crystal	symmetry	case	method	volume per atom [Å^3/atom]	expt.
lanthanum zirconium oxide pyrochlore	-	(001) in-plane biaxial strain of +2%	HSE	14.6	unstrained La2Zr2O7 (Fd-3m): volume = 14.35 Å³/atom (diffraction)
Ni2Nb	Fd-3m, no. 227	(001) in-plane biaxial strain of -1.6%	PET-OMat-S (machine-learned potential)	12.8	-